TaIrSi (space group Pnma, orthorhombic), (210) surface
functional: the study of adsorption in HSE06 (starting from r2SCAN's structures)
DFT-HSE06 adsorption energy of atomic hydrogen: -0.794 eV

AcBiSe (space group I4/mmm)
functional: r2SCAN+rVV10
elastic shear modulus: 39 GPa
elastic modulus: 97 GPa

CaGeO3 wollastonite (space group P-1, triclinic)
functional: r2SCAN
formation energy from the elements: -2.52 eV atom⁻¹
experiment: formation enthalpy -1280 kJ/mol (298 K, thermochemical tables)

Ca3Au2Bi2 (space group Cmmm, orthorhombic)
functional: r2SCAN+rVV10
theoretical density: 8.37 g/cc
formation energy with respect to competing phases: 32 meV per atom
cohesive energy of the solid: 3.61 eV atom⁻¹
electronic DOS g(EF): 0.30 per eV per atom

Mn4FeGe3 (space group P6322)
functional: r2SCAN
formation energy from the elements: -0.18 eV atom⁻¹

Sc2In4O9 (space group P-3c1, trigonal), (01-12) surface
functional: r2SCAN+U
E_surf: 1.31 J/m2

BaSi (space group Cmcm, orthorhombic)
functional: r2SCAN+rVV10
elastic shear modulus: 21 GPa
elastic modulus: 52 GPa

chalcopyrite MgSnAs2, (110) surface
functional: HSE06, as a correction to r2SCAN+rVV10
HSE06 ionization potential: 5.50 eV
HSE06 electron affinity: 4.32 eV

Mg5Al2 (space group Ibam, orthorhombic), (112) surface
functional: r2SCAN
work function φ: 3.91 eV

MnPt5Sn (space group P4/mmm, tetragonal)
functional: r2SCAN
atomic volume: 16.8 Å³ per atom

Mo2As3P (space group Cm, monoclinic)
functional: r2SCAN
theoretical density: 7.59 g/cc
formation energy with respect to competing phases: 39 meV per atom
cohesive energy of the solid: 4.21 eV atom⁻¹
electronic DOS g(EF): 0.26 per eV per atom

Ti2Mn3Ge (space group P63/mmc, hexagonal), (10-12) surface
functional: r2SCAN
work function φ: 3.85 eV

TiGa15Bi8P8 (space group C2, monoclinic), (22-1) surface
functional: r2SCAN+rVV10
E_surf: 0.70 J/m2

Sc3InO6 (space group R3)
functional: HSE06
calculated lowest direct bandgap: 5.67 eV

TaPd6Zn (space group P4/mmm, tetragonal)
functional: r2SCAN
total magnetic moment per atom: 0.00 μ_B/atom

Li3Cr2(PO4)2F2 (space group P-1, triclinic)
functional: r2SCAN+U
maximum local magnetic moment: 3.14 μ_B
magnetization: 0.45 T
energetic preference for ferromagnetism over the lowest-lying alternative ordering: 1 meV per magnetic atom